Computed values

Within Stillinger-Weber (force field), ordered Cd₀.₅Zn₀.₅S₀.₇₅Se₀.₂₅ (space group P3m1) (+1.5% biaxial (0001) strain at constant perpendicular cell length) is found to have an energy relative to the unstrained cell of 5.585 meV/atom and a mean in-plane stress, positive in tension of 2.558 GPa. Within DFT-PBEsol, LuAlN2 (space group I41/amd) is found to have a theoretical band gap of 0.98 eV. CuAl₂ (copper dialuminide) (space group I4/mmm) was studied in LDA (VWN)+SOC, where its density of states within about 0.2 eV of the Fermi level equals 0.364 states/eV per atom and its mean Fermi velocity equals 11.57 10⁵ m/s. Cr5BSi3 (space group P63/mcm) was studied in DFT-PBE, where its lattice constant a equals 7.005 Å and its lattice constant c equals 4.707 Å. Measurements on it find a = 7.06, c = 4.73 Å (D8_8, approximate composition). Within PBE+D3(BJ), WIrO4 (space group P-6m2) is found to have a formation energy of -0.77 eV/atom. Within DFT (LDA), ZrMoS₄ (space group P2/m) is found to have a net magnetic moment of 0.00 μB/atom. Within DFT-PBE, V₃InN₄ (space group Pm3̄m) (remark: not the ground state) is found to have a lowest optical phonon at the zone centre (negative if imaginary) of -142.7 cm⁻¹. Within PET-OMAD-S+D3(BJ) (machine-learned potential), ordered MoS₀.₅Se₁.₅ (space group P3m1) (ε_[0001] = +2.4%, uniaxial) is found to have an energy relative to the unstrained cell of 2.579 meV/atom and a uniaxial stress, positive in tension of 1.767 GPa. Within optB86b-vdW, Sc₄Al₃Ru (space group Im3̄m) is found to have a formation energy of -0.51 eV/atom. GaN (gallium(III) nitride) (space group Fmm2) was studied in DFT-PBE, where its theoretical smallest direct gap equals 1.821 eV. When GaN (P63mc) is measured, the band gap is 3.39 eV (bulk). RuVO₄ (space group Cmmm) was studied in CHGNet 0.3.0 (machine-learned potential) (remark: doubtful: it relaxed to a cell whose proportions differ from the given one's by over 8%), where its lowest optical phonon at the zone centre (negative if imaginary) equals 80.55 cm⁻¹. ordered Mo₀.₅W₀.₅FeGa₂Ge₂ (space group I4̄2m) was studied in DFT (LDA), where its density of states within about 0.4 eV of the Fermi level equals 0.734 states/eV per atom, its spin polarisation near the Fermi level equals -20.74 % and its largest spin moment on one atom equals 1.462 μB. Within DFT-PBE, ordered Hg₃P₀.₅As₀.₅ (space group P6̄m2) is found to have a volume of 25.3 Å³/atom. Pb2SSe (space group R-3m) was studied in DFT (LDA), where its elastic constant C44 equals 55.33 GPa, its Poisson's ratio (Hill average) equals 0.260, its longitudinal speed of sound in a polycrystal equals 3.593 km/s, its transverse speed of sound in a polycrystal equals 2.048 km/s and its elastic Debye temperature equals 229.4 K. LiTi₂Se₄ (space group Fd3̄m) was studied in MACE-MPA-0 (machine-learned potential) (remark: without LO-TO splitting), where its highest zone-center phonon frequency equals 346 cm-1. Within revPBE, Pb₂HfNbO₆ (space group P4/mmm) (at 9 gigapascals) is found to have a density of states at the Fermi level of 0.406 states/eV per atom. Within DFT-PBE, PdAu3 (space group C2/m) (+2.4% biaxial strain in the (100) plane) is found to have a density of states within about 0.2 eV of the Fermi level of 0.340 states/eV per atom and a mean in-plane stress, positive in tension of 3.314 GPa. A 2D sheet of GeSe (germanium monoselenide) (uniaxial ε = +1.2% along the shortest lattice translation) was studied in DFT-PBEsol, where its electron affinity equals 3.52 eV. GeO₂ (germanium oxide) (space group P6₂22) (at 6 gigapascals) was studied in GW (G0W0 from PBE), where its theoretical band gap equals 6.62 eV. Experiment gives GeO2 (rutile, P42/mnm) at ambient pressure an optical gap of 5.35 eV (direct-allowed transition). ordered Cd₀.₄Zn₀.₆Se₀.₂Te₀.₈ (space group R3m) (at 1 gigapascals) was studied in rev-vdW-DF2, where its volume equals 30.2 Å³/atom. LaPd₂Ge₂ (space group I4/mmm) was studied in DFT-PBE, where its volume equals 19.8 Å³/atom. Within DFT-r2SCAN, IrCo3Si8 (space group R-3m) (at 4 GPa) is found to have a volume of 12.9 Å³/atom. SnO₂ (stannic oxide) (space group P4₂/nmc) was studied in optB88-vdW, where its volume equals 12.2 Å³/atom. Experimentally, SnO2 (P42/mnm) has a volume of 11.92 Å³/atom (diffraction). Zn2InAlO5 (space group P63/mmc) was studied in HSE06@PBE, where its theoretical band gap equals 3.45 eV.